Calculated properties

We ran GGA-PBE on AlB2-type VB2 [P6/mmm] and found that its density of states N(E) averaged over approximately E_F ± 0.2 eV is 0.418 states/eV per atom and its average band velocity magnitude at E_F is 4.777 10⁵ m/s.
When an atomically thin sheet of MoSTe (biaxial strain ε_∥ = +1%) is calculated with r²SCAN, the calculated min. direct gap is 1.365 eV.
When CsScHf2O6 [P4/mmm] is calculated with SCAN, the calculated energy gap is 2.1 eV.
When CoCuAl2 [P4/mmm, no. 123] ([100] axis strained uniaxially by -0.75%) is calculated with GGA-PBE, the magnetic moment is 0.1 μB/atom.
When BaMnO3 [R3m] (+3% biaxial strain in the (0001) plane) is calculated with r²SCAN, the a-axis lattice constant is 5.836 Å, the unit-cell parameter c is 20.67 Å, the crystallographic density D_x is 5.890 g/cm^3, the average distance from each atom to its closest neighbor is 2.112 Å, the minimum distance from Ba to its nearest neighbors is 2.908 Å and the maximum first-shell bond length around barium is 2.985 Å. As measured, unstrained BaMnO3 (β, hexagonal, P63/mmc) has a density of 6.07 g/cm³ (pycnometry).
We ran r²SCAN on NaGaSeTe [P4mm, no. 99] and found that its calculated energy gap is 0.0 eV.
We ran GGA-PBE on TlInSSe [R3m] and found that its electron band mass is 0.23 mₑ.
We ran PBE0 on Sc2GeSiO7 [Cm, no. 8] (P = 4 GPa) and found that its calculated energy gap is 7.3 eV.
We ran GGA-PBE on Hf3NbO8 [P-4m2, no. 115] (ε_biax = +2% in the (001) plane, all other strains zero) and found that its average distance from each atom to its closest neighbor is 2.080 Å, its minimum distance from Hf to its nearest neighbors is 2.085 Å and its maximum first-shell bond length around hafnium is 2.086 Å.
When Zr3CN2 [C2/m, no. 12] is calculated with PET-OMAD-S (machine-learned potential), the E_f is -1.7 eV per atom.
We ran HSE06@PBE on AsPN2Cl4 [Cm, no. 8] and found that its calculated energy gap is 4.3 eV.
When Ti7NbC4 [R3m, no. 160] ((10-10) biaxial strain, ε = +1.2%) is calculated with WC, the density of states N(E) averaged over approximately E_F ± 0.4 eV is 0.566 states/eV per atom.
When Nb3Al5 [Pmmm, no. 47] is calculated with GGA-PBEsol, the atomic volume is 16 Å3/atom.
When HfTiS4 [P-4m2, no. 115] is calculated with HSE, the calculated energy gap is 1.0 eV.
We ran PBE+U on HfTi3O8 [Cmmm, no. 65] (ε_biax = +3% in the (100) plane, all other strains zero) and found that its electron band mass is 1.18 mₑ.
When rorisite (CaFCl) is calculated with SCAN, the atomic volume is 17 Å3/atom. Measurements on it find a volume of 17.23 Å³/atom (diffraction).
When SrCa3Si8 [C222, no. 21] ([010] axis strained uniaxially by -3.6%) is calculated with r2SCAN+D4, the density of states N(E) averaged over approximately E_F ± 0.4 eV is 0.279 states/eV per atom.
We ran GGA-PBEsol on Ta7NbC2N2 [Pm] and found that its atomic volume is 13 Å3/atom.
We ran HSE on zinc-blende AlP [F-43m] and found that its calculated energy gap is 2.4 eV. Experiment gives it a band gap of 2.42 eV (298 K).
When GaAl2N3 [Cm] (-0.75% biaxial strain in the (010) plane) is calculated with LDA, the electron band mass is 0.28 mₑ.
We ran optB88-vdW on Zn2SSe [P-4m2] and found that its energy difference ΔE with respect to the P63mc phase is -5.70 meV/atom.
When SnSiO4 [Cmmm, no. 65] ((010) biaxial strain, ε = +1%) is calculated with r2SCAN+rVV10, the calculated energy gap is 2.3 eV.
When PtPd2NiSi4 [Pm, no. 6] (P = 4.5 GPa) is calculated with GGA-PBE, the atomic volume is 14 Å3/atom.
We ran r²SCAN on GeSi7 [Pm, no. 6] (+2.4% strain along [001], no Poisson relaxation) and found that its calculated min. direct gap is 0.685 eV.